DFT results

With DFT (LDA), we obtain for VTiCN in R3m, rhombohedral (ε_[0001] = -1%, uniaxial) a density of electronic states g(E) within roughly 0.2 eV on either side of the Fermi level of 0.404 states/eV per atom, an average electron speed at the Fermi level of 4.512 10⁵ m/s, an energy difference ΔE with respect to the unstrained lattice of 1.419 meV per atom and a uniaxial stress (tension positive) of -5.045 GPa.
Calculations on TiSSe in Cm with DFT-PBEsol yield a length of lattice vector a of 11.95 Å, a lattice parameter b of 6.957 Å, a unit-cell parameter c of 6.958 Å, a calculated density of 4.434 g cm⁻³, a mean nearest-neighbour distance of 2.429 Å and a β (conventional cell) of 124.6 degrees.
With LAK, we obtain for ordered Sc0.8Ga0.2N in C2/m, monoclinic (remark: doubtful: it includes the strain energy of another functional's geometry) a formation energy from the elements of -1.67 eV per atom.
With DFT (LDA), we obtain for Sr2NbSnO6 in P4/mmm (at 4 GPa) a length of lattice vector a of 5.647 Å, a unit-cell parameter c of 3.979 Å, a calculated density of 6.319 g cm⁻³, a mean nearest-neighbour distance of 2.156 Å and a ⟨d_NN⟩ (Nb site, 6-fold coordination) of 1.991 Å.
With SevenNet-0 (machine-learned potential), we obtain for WTiO4 in Cmmm, orthorhombic (remark: doubtful: it relaxed to a cell whose proportions differ from the given one's by over 8%) a lowest zone-center optical phonon frequency (negative if imaginary) of -149.5 cm^-1.
With DFT-PBEsol, we obtain for LaCoO3 in Imma, orthorhombic (-1.5% (010) biaxial strain) a distance from Co to its farthest first-shell neighbor of 1.951 Å and a strain perpendicular to the (010) plane of 1.737 %.
With DFT-r2SCAN, we obtain for ordered Hf0.5Ti0.5N in Pmmn, orthorhombic (-1% (001) biaxial strain) a density of electronic states g(E) within roughly 0.2 eV on either side of the Fermi level of 0.352 states/eV per atom, an energy difference ΔE with respect to the unstrained lattice of 3.831 meV per atom and a mean in-plane stress σ_∥ (positive = tensile) of -5.869 GPa.
Calculations on ordered W0.5Mo0.5Se2 in P-6m2, hexagonal with PBE0@PBE yield a calculated bandgap of 1.86 eV. In experiments on W0.5Mo0.5Se2 (monolayer, P63/mmc), the optical gap is 1.57 eV (monolayer, 300 K, photoluminescence).
With PET-OMAD-S+D3(BJ) (machine-learned potential), we obtain for YSeH in P-6m2, hexagonal (ε_[11-20] = -2.4%, uniaxial) an energy difference ΔE with respect to the unstrained lattice of 5.116 meV per atom and a uniaxial stress (tension positive) of -4.517 GPa.
With PBE+U, we obtain for Cs2Sc2Co2O7 in C2/m, monoclinic an atomic volume of 22.6 A^3/atom.
Calculations on InGa2AlAs4 in Pm, monoclinic (ε_[010] = +2.4%, uniaxial) with DFT (LDA) (remark: doubtful: the gap is so narrow that the bands may be inverted) yield a directional harmonic mean hole mass ⟨1/m_h*⟩⁻¹ of 0.051 m_e.
Calculations on BaSe3 in P-421m, tetragonal (+0.75% (001) biaxial strain) with vdW-DF-cx (remark: without LO-TO splitting) yield a top zone-centre optical mode of 224 cm^-1.
With SevenNet-0 (machine-learned potential), we obtain for 4H-SiC in P63mc, hexagonal (+4.5% (0001) biaxial strain) an atomic volume of 11.2 A^3/atom. Experimentally, unstrained SiC (R3m) has a volume of 10.33 Å³/atom (diffraction).
With HSE06@PBE, we obtain for ordered Mg0.5Zn0.5O in Cm, monoclinic a calculated bandgap of 3.65 eV. Measurements on Mg0.5Zn0.5O (alloy) find a band gap of 4.5 eV (film).
With DFT-PBEsol, we obtain for Ti2CN in Cm, monoclinic a density of electronic states g(E) within roughly 0.4 eV on either side of the Fermi level of 0.306 states/eV per atom and an energy relative to the ordered C2/m structure of 5.543 meV per atom.
With HSE06@PBE, we obtain for SnGeSiS6 in P2, monoclinic a calculated bandgap of 2.11 eV.
Calculations on NbSSe in P-6m2, hexagonal with PBE+D3(BJ) yield a formation energy from the elements of -1.00 eV per atom.
Calculations on ordered Al1.5Ga0.5O3 in R-3, rhombohedral (+2% (0001) biaxial strain) with DFT-PBEsol (remark: doubtful) yield a directional harmonic mean hole mass ⟨1/m_h*⟩⁻¹ of 1.524 m_e.
Calculations on WMo2C3 in P-6m2, hexagonal (ε_[1-100] = +2%, uniaxial) with DFT-r2SCAN yield an atomic volume of 10.5 A^3/atom.
With DFT (LDA), we obtain for rock-salt PbSe (ε_[110] = -1.6%, uniaxial) (remark: without LO-TO splitting) a top zone-centre optical mode of 55 cm^-1. Measurements on unstrained PbSe (NaCl type, Fm-3m) find a zone-centre TO phonon of 44 cm⁻¹ (77 K).
With DFT-PBE, we obtain for Sc3InN4 in C2/m (-0.8% biaxial strain in the (100) plane) a calculated bandgap of 0.96 eV.
With rev-vdW-DF2, we obtain for MoZr2Se6 in C2/m, monoclinic (remark: not the ground state) a calculated bandgap of 0.00 eV.
Calculations on perovskite LaLuO3 with PET-MAD-S 1.6+D3(BJ) (machine-learned potential) yield an atomic volume of 14.3 A^3/atom.
With HSE06@PBE, we obtain for rutile-type ZnF2 a calculated minimum direct band gap of 6.099 eV. Experimentally, it has a band gap of 7.0 eV.
Calculations on GaAl3As4 in Cm (+1.5% shear strain between [001] and [010]) with revPBE+D3(BJ) yield a calculated bandgap of 1.13 eV. As measured, unstrained Ga0.25Al0.75As (alloy, F-43m) has a band gap of 2.0 eV (300 K, indirect, Schottky barrier photoresponse).
With PET-MAD-S 1.6 (machine-learned potential), we obtain for As4Ga3AlN8 in P-4, tetragonal a lowest zone-center optical phonon frequency (negative if imaginary) of -240.8 cm^-1.
Calculations on alpha-CsCl in Pm-3m, cubic (+1.5% (001) biaxial strain) with DFT-PBEsol yield a static dielectric constant ε_0 of 9.0. When unstrained CsCl (Pm-3m) is measured, the static permittivity is 7.2 (infrared reflectivity oscillator fit).
With PET-MAD-S 1.6 (machine-learned potential), we obtain for MoSiC2 in P3m1 (at 16 GPa) an atomic volume of 10.7 A^3/atom.
With SevenNet-l3i5 (machine-learned potential), we obtain for a two-dimensional structure of NbTe2 a formation energy from the elements of -0.46 eV per atom.
With PET-OMAD-S (machine-learned potential), we obtain for Ni3Tl2S2 in R-3m (+3% biaxial strain in the (10-10) plane, other dimensions held) an energy difference ΔE with respect to the unstrained lattice of 12.17 meV per atom and a mean in-plane stress σ_∥ (positive = tensile) of 3.524 GPa.
With DFT-PBEsol, we obtain for cubic perovskite CsCdF3 in Pm-3m (+3% biaxial strain in the (111) plane) an atomic volume of 18.2 A^3/atom.
With DFT (LDA), we obtain for orthorhombic MgSiN2 (+3% (010) biaxial strain) a directional harmonic mean hole mass ⟨1/m_h*⟩⁻¹ of 1.393 m_e, an energy difference ΔE with respect to the unstrained lattice of 17.81 meV per atom and a mean in-plane stress σ_∥ (positive = tensile) of 9.171 GPa.